First-principles data

We ran GFN1-xTB (tight binding) on orthorhombic MoNb2Se8W in Imm2 (under biaxial strain of -3% in the (010) plane) and found that its theoretical band gap E_g is 0.00 eV. We ran HSE06+D3(BJ) on CuAu-I ordered In0.5Ga0.5As in P-4m2 and found that its theoretical band gap E_g is 0.39 eV. Experimentally, In0.5Ga0.5As (alloy, F-43m) has a band gap of 0.72 eV (polycrystal, 300 K, direct, n = 5e16 to 2.5e18 cm-3, photoconductivity). We ran HSE06 on CaCdZnS3 in P3m1 (+2% biaxial strain in the (0001) plane) and found that its theoretical band gap E_g is 2.37 eV. We ran LDA on orthorhombic GeMgN2 (under biaxial strain of -2% in the (001) plane) and found that its theoretical band gap E_g is 3.14 eV. In experiments on GeMgN2 (Pna21), the band gap is 4.28 eV (film, optical transmittance). When cubic Cs2HgSe in Fm-3m is calculated with GW (G0W0@LDA), the theoretical band gap E_g is 2.57 eV. We ran PBE0 on monoclinic ordered SrI0.25Br1.75 in Cm and found that its theoretical band gap E_g is 5.83 eV. When skippenite (Bi2Se2Te) (uniaxial strain ε = +0.8% along [11-20]) is calculated with LDA, the theoretical band gap E_g is 0.41 eV. When unstrained Bi2Se2Te (alloy, R-3m) is measured, the band gap is 0.25 eV (ARPES at 10-80 K). When anti-Ruddlesden-Popper OP2Sr4 (under biaxial strain of +1.5% in the (001) plane) is calculated with HSE06@PBE, the theoretical band gap E_g is 1.99 eV. When monoclinic MgSSe3Zn3 in Pm (under biaxial strain of +1% in the (001) plane) is calculated with PBE0@PBE, the theoretical band gap E_g is 3.35 eV. When hexagonal AuFeTe2 in P-6m2 (at a pressure of 2 GPa) is calculated with LDA, the theoretical band gap E_g is 0.00 eV. When 2H-AlN (under biaxial strain of +1% in the (0001) plane) is calculated with PBE0@PBE, the theoretical band gap E_g is 6.02 eV. As measured, unstrained AlN (2H, P63mc) has a band gap of 6.2 eV (direct). When orthorhombic ordered W0.75Mo0.25Se2 in Pmm2 (under biaxial strain of +4.5% in the (010) plane) is calculated with HSE06@PBE, the theoretical band gap E_g is 0.94 eV.